Calculated properties

r2SCAN gives MgLi<sub>2</sub>GeTe<sub>4</sub> in Pmn2<sub>1</sub> an atomic volume of 31.3 A^3/atom.
HSE06+D3 predicts that N<sub>8</sub>H<sub>31</sub>LiI<sub>8</sub>O<sub>32</sub> in P1 has an atomic volume of 11.3 A^3/atom.
r2SCAN gives aluminum oxide (Al<sub>2</sub>O<sub>3</sub>) in P-1 an atomic volume of 9.3 A^3/atom. In the lab, Al2O3 (R-3c) shows a volume of 8.47 Å³/atom (300 K, diffraction).
r2SCAN gives ScAcGe in I4/mmm an atomic volume of 27.9 A^3/atom.